Compound  Space group  System  Functional  Remark  Work function [eV]  measured
MoNiSi  F-43m  (110)-oriented surface, 4.0-Å-thick slab  GGA-PBE  -  4.58  -
CoNiAl$_2$  P4/mmm  (110)-oriented surface, 4.1-Å-thick slab  LDA  -  4.78  -
orthorhombic iridium monosilicide  -  (100)-oriented surface, 8.3-Å-thick slab  GGA-PBEsol  -  5.08  IrSi (Pnma): work function 5.08 eV (photoemission in UHV)
Bi$_2$OS$_2$  -  phosphorus at the sulfur position (P$_{S}$) (1-fold site) in a sheet, x_P = 12.5%  LAK  doubtful  5.46  -
CaFe$_2$P$_2$  I4/mmm  (100)-oriented surface, 3.8-Å-thick slab  GGA-PBEsol  -  3.82  -
CuSnO$_2$  P4mm  sheet, 1 layer thick  r²SCAN  doubtful  4.94  -
Ti$_2$SO  Imm2  (010)-oriented surface, 12.2-Å-thick slab  LDA  doubtful: the cells may differ in a second way, such as a distortion that only some of them made, so their differences needn't come from the stated change  3.55  -
Ni$_2$GeSi  P2$_1$/m  (010)-oriented surface, 6.7-Å-thick slab  GGA-PBE  -  4.72  -
Hf2Cd  I4/mmm  (001) surface, 20.6 Å film  LDA  -  4.40  -
Co$_2$NiSi$_6$  Immm  (100)-oriented surface, 7.6-Å-thick slab  GGA-PBEsol  -  4.92  -
brucite-type H$_2$CoO$_2$  -  sheet, 1 layer thick  rev-vdW-DF2  -  2.23  -
Au3Ag  C2/m  (010) surface, 7.2 Å film  GGA-PBEsol  -  4.86  -